At the hybrid DFT (HSE06) level, Al4AsSb3 [No. 215] shows a calculated band gap of 1.41 eV. According to optB86b-vdW, a 2D slab of 1T-TiSe2 (N = 2 layers) has a calculated band gap of 0.00 eV. As measured, TiSe2 (normal phase, 3 trilayers, P-3m1) has a band gap of 0.04 eV (few layers, film, 3 layers, 300 K, ARPES lineshape fitting).